Computed values

Q: What does r2SCAN give for ZrCo2P2 (space group P-3m1)?
A: The volume per atom is 13.9 A^3/atom.

Task: estimate the PET-MAD-S 1.6 (machine-learned potential) result for Ra4Mg4Sb3PH4 (space group P3m1).
Answer: volume per atom 26.9 A^3/atom

Q: What does HSE06 give for Ba$_8$Cu$_5$AuZn$_2$ (space group Fmm2)?
A: The volume per atom is 36.0 A^3/atom.

Task: estimate the MACE-MPA-0 (machine-learned potential) result for ramsdellite titanium dioxide.
Answer: volume per atom 11.9 A^3/atom
As measured, it has a volume of 11.43 Å³/atom (diffraction).